Task: estimate the HSE06 result for AuO (gold oxide) (space group #14).
Answer: calculated max. energy gap near E_F 1.024 eV and calculated HOMO-LUMO gap 1.024 eV

Task: estimate the HSE06 result for a (010)-oriented surface of NiV2S4 (nickel vanadium sulfide) (space group #12) (t_film = 6.3 Å).
Answer: work function φ 5.38 eV

Q: What does HISS give for the (10-10) surface of Ta2Co3Si (space group P63/mmc) (8.3 Å film) (remark: doubtful: it includes the strain energy of another functional's geometry)?
A: The surface energy is 3.44 J m⁻².

Task: estimate the r2SCAN result for gold on the nickel site in Ra2IrNiO6 (radium iridium nickel oxide) (space group #225) (1-in-4 replacement).
Answer: a-axis length 8.237 Å and relative change in mean atomic volume 2.840 %

Task: estimate the PBEsol result for silicon on the arsenic site in BaCu4As2 (barium copper arsenide) (space group #166) (1-in-8 replacement).
Answer: ΔE_sub 0.43 eV

Task: estimate the rigid-ion Morse (force field) result for barium titanate (space group #11).
Answer: V/N 20.0 Å^3/atom
When BaTiO3 (R3m) is measured, the volume is 12.83 Å³/atom (diffraction).

Q: What does PBEsol give for a (100)-oriented surface of ordered Ge0.25Si0.75 (space group #115) (9.7-Å-thick slab passivated with hydrogen)?
A: The E_vac − E_VBM is 4.56 eV.

Task: estimate the HSE06 result for the (110) surface of MgHf3N (space group Cmcm) (6.3 Å film).
Answer: work function φ 3.35 eV

Q: What does r2SCAN give for a slab model of the (100) surface of intermetallic TaCo2Ni (t ≈ 9 Å, outermost Co atoms replaced with Ru)?
A: The density of states N(E) averaged over approximately E_F ± 0.2 eV is 0.758 states/eV per atom, the electron spin polarization in an energy window around E_F is -34.64 % and the maximum local spin moment is 1.658 μB.

Q: What does r2SCAN give for RuFeP2 (space group Pmc21)?
A: The V/N is 12.3 Å^3/atom.

Q: What does PBEsol give for a (110)-oriented surface of intermetallic CrRh (space group #123) (t_film = 9.2 Å) (remark: doubtful)?
A: The density of states N(E) averaged over approximately E_F ± 0.2 eV is 1.357 states/eV per atom, the electron spin polarization in an energy window around E_F is 7.66 % and the maximum local spin moment is 2.413 μB.

Q: What does r2SCAN give for a neutral vacancy on the gallium sublattice in intermetallic Y5Ga2Sn (space group #69) (relative to the pure elements, supercell of 32 atoms)?
A: The energy of formation is 2.66 eV.

Task: estimate the HSE06 result for In2VO5 (indium vanadium oxide) (space group #63).
Answer: maximum local spin moment 0.851 μB

Q: What does r2SCAN give for a neutral lanthanum self-interstitial in LaAu6Si2 (lanthanum gold silicide) (space group #123) (relative to the pure elements, supercell of 36 atoms) (remark: doubtful: the cell, or its vacuum, may be too small for this result)?
A: The energy of formation is 1.87 eV.

Task: estimate the r2SCAN result for a (11-20)-oriented surface of intermetallic BaCa2Mg2In2 (space group #166) (t_film = 5.1 Å).
Answer: density of states N(E) averaged over approximately E_F ± 0.2 eV 1.099 states/eV per atom

Q: What does HISS give for a neutral vacancy on the zirconium sublattice (site 3 of 4) in Hf3Zr4TiN8 (hafnium zirconium titanium nitride) (space group #8) (cell size N_atoms = 48)?
A: The density of states N(E) averaged over approximately E_F ± 0.4 eV is 0.252 states/eV per atom.

Task: estimate the r2SCAN result for the (010) surface of RbGaP (space group C2/m) (7.9 Å film).
Answer: E_vac − E_VBM 2.47 eV

Task: estimate the BEEF-vdW result for a (001)-oriented surface of ZrTiGe (zirconium titanium germanide) (space group #139) (t_film = 14.8 Å) (remark: doubtful: it includes the strain energy of another functional's geometry).
Answer: surface energy 1.75 J m⁻²

Q: What does r2SCAN give for silver on the copper site in intermetallic HfCu2 (space group #191) (1-in-24 replacement)?
A: The a-axis length is 4.254 Å, the c is 2.858 Å, the ⟨d_NN⟩ (dopant site, 3-fold coordination) is 2.523 Å and the relative change in mean atomic volume is 1.056 %.

Task: estimate the LDA+SOC result for hafnium on the calcium site in CaLaAl2Si2 (calcium lanthanum aluminum silicide) (space group #164) (1-in-4 replacement).
Answer: density of states N(E) averaged over approximately E_F ± 0.4 eV 0.378 states/eV per atom

Q: What does r²SCAN+D3(BJ)-ATM give for a neutral Ac interstitial in AcCuTeO6 (space group P312) (27-atom cell, from the pure elements)?
A: The energy of formation is -4.86 eV.

Q: What does PBEsol give for zinc on the sodium site in sodium trithiocarbonate (space group #15) (1-in-12 replacement)?
A: The ΔE_sub is 1.63 eV.

Q: What does r2SCAN give for a (10-10)-oriented surface of KBiTe2 (potassium bismuth telluride) (space group #166) (t_film = 6.5 Å)?
A: The surface energy is 0.52 J m⁻².

Task: estimate the r2SCAN result for a (001)-oriented surface of intermetallic YScPd (space group #62) (t_film = 16.6 Å).
Answer: mean nearest-neighbor separation 2.696 Å, z_max − z_min of the slab's atomic positions 15.51 Å and shortest interatomic distance 2.612 Å